{"compound": "CoSnO3", "space_group": "R-3", "method": "rev-vdW-DF2", "remark": "not the ground state", "atomic volume [Å³ per atom]": 11.4}
{"compound": "ZrGeSiN₄", "space_group": "Pm, #6", "method": "MACE-MPA-0 (machine-learned potential)", "atomic volume [Å³ per atom]": 13.3}
{"compound": "AlSb", "space_group": "F-43m", "method": "PBE+D3", "atomic volume [Å³ per atom]": 29.5, "measured": "volume 28.86 Å³/atom (diffraction)"}
{"compound": "CuAu-I ordered InGaAs₂", "method": "r2SCAN", "atomic volume [Å³ per atom]": 25.6}
{"compound": "Pb₃Sn₃S₅Se", "space_group": "Cm, #8", "method": "LDA", "atomic volume [Å³ per atom]": 24.3}
{"compound": "K2Zn6O7", "space_group": "P42/mnm", "system": "-1.6% biaxial strain in the (001) plane", "method": "MACE-MPA-0 (machine-learned potential)", "atomic volume [Å³ per atom]": 13.6, "measured": "unstrained K2Zn6O7 (P42nm): volume 13.20 Å³/atom (diffraction)"}
{"compound": "Mn₂Ni₂N", "space_group": "Cmmm, #65", "method": "PBE", "atomic volume [Å³ per atom]": 10.7}
{"compound": "Ruddlesden-Popper Sr₂ZrO₄", "system": "-0.5% strain applied along the [110] axis", "method": "r2SCAN", "atomic volume [Å³ per atom]": 15.5}
{"compound": "PbSi₄C₃Ge₂", "space_group": "R3m, #160", "system": "under 6 GPa", "method": "rev-vdW-DF2", "atomic volume [Å³ per atom]": 14.4}
{"compound": "Sn₃SeTe₂", "space_group": "P3̄m1, #164", "system": "under 4 GPa", "method": "PBEsol", "atomic volume [Å³ per atom]": 27.4}
{"compound": "Cd₅Hg₃S₇Se", "space_group": "R3m, #160", "method": "Stillinger-Weber (force field)", "atomic volume [Å³ per atom]": 25.3}
{"compound": "laffittite (AgHgAsS₃)", "method": "PBE", "atomic volume [Å³ per atom]": 23.6, "measured": "volume 21.86 Å³/atom (diffraction)"}
{"compound": "TaNbCo₃Ga", "space_group": "P6̄m2, #187", "system": "-1.6% strain applied along the [0001] axis", "method": "PET-OMat-S (machine-learned potential)", "atomic volume [Å³ per atom]": 13.2}
{"compound": "SrPbTi₂O₆", "space_group": "P4/mmm, #123", "system": "under biaxial strain of -1% in the (001) plane", "method": "MACE-MPA-0 (machine-learned potential)", "atomic volume [Å³ per atom]": 12.3}
{"compound": "CaZrPd₄Bi₂", "space_group": "R3̄m, #166", "method": "PET-MAD-S 1.6 (machine-learned potential)", "atomic volume [Å³ per atom]": 20.6}
{"compound": "Pb₂Mn₂Te₅", "space_group": "P3̄m1, #164", "method": "rVV10", "atomic volume [Å³ per atom]": 30.0}
{"compound": "ScNbCo2Bi2", "space_group": "R3m", "method": "PET-OMat-S (machine-learned potential)", "atomic volume [Å³ per atom]": 19.4}
{"compound": "NaEuGa6", "space_group": "P4/mmm", "method": "r2SCAN+D3(BJ)", "atomic volume [Å³ per atom]": 18.9}
{"compound": "ScGaN2", "space_group": "P3m1", "method": "PBEsol", "atomic volume [Å³ per atom]": 12.8}
{"compound": "Na₂NiO₂", "space_group": "Immm, #71", "system": "+2% strain applied along the [100] axis", "method": "PBEsol", "atomic volume [Å³ per atom]": 12.3, "measured": "unstrained Na2NiO2 (Cmc21): volume 11.84 Å³/atom (diffraction)"}
{"compound": "Sb₃Ga₄As₇", "space_group": "R3m, #160", "method": "PBE", "remark": "doubtful: the cells may differ in a second way, such as a distortion that only some of them made, so their differences needn't come from the stated change", "atomic volume [Å³ per atom]": 25.3}
{"compound": "Mg₂SnGeO₆", "space_group": "R3, #146", "system": "under 4 GPa", "method": "SevenNet-0 (machine-learned potential)", "atomic volume [Å³ per atom]": 10.6}
{"compound": "titanium(III) nitride", "method": "r2SCAN+rVV10", "atomic volume [Å³ per atom]": 9.5, "measured": "volume 9.49 Å³/atom (diffraction)"}
{"compound": "fluorite calcium difluoride", "system": "under biaxial strain of +1% in the (001) plane", "method": "PET-MAD-S 1.6+D3(BJ) (machine-learned potential)", "atomic volume [Å³ per atom]": 13.5, "measured": "unstrained CaF2 (Fm-3m): volume 13.59 Å³/atom (298 K, diffraction)"}
{"compound": "NiSnNb₂O₈", "space_group": "C2/m, #12", "system": "under biaxial strain of -0.5% in the (001) plane", "method": "PBE", "atomic volume [Å³ per atom]": 13.9}
{"compound": "Na2Ag2SeTe", "space_group": "P4mm", "method": "PET-OMat-S (machine-learned potential)", "atomic volume [Å³ per atom]": 24.3}
{"compound": "CuAu-ordered InGaSb₂", "method": "PBE", "atomic volume [Å³ per atom]": 33.2}
{"compound": "NaLaTa2O6", "space_group": "P4/mmm", "system": "-1% biaxial strain in the (110) plane", "method": "PET-OMAD-S (machine-learned potential)", "atomic volume [Å³ per atom]": 12.6}
{"compound": "titanium orthosilicate", "space_group": "P2, #3", "system": "under biaxial strain of +2% in the (010) plane", "method": "rigid-ion Morse (force field)", "atomic volume [Å³ per atom]": 16.2}
{"compound": "monoclinic hafnium(IV) oxide", "method": "PET-OMat-S+D3(BJ) (machine-learned potential)", "atomic volume [Å³ per atom]": 11.5, "measured": "volume 11.53 Å³/atom (diffraction)"}
{"compound": "BAlN₂", "space_group": "Cm, #8", "method": "MACE-MPA-0 (machine-learned potential)", "atomic volume [Å³ per atom]": 8.2}
{"compound": "TiCr₂NbO₈", "space_group": "Cmmm, #65", "method": "PET-OMat-S (machine-learned potential)", "atomic volume [Å³ per atom]": 10.9}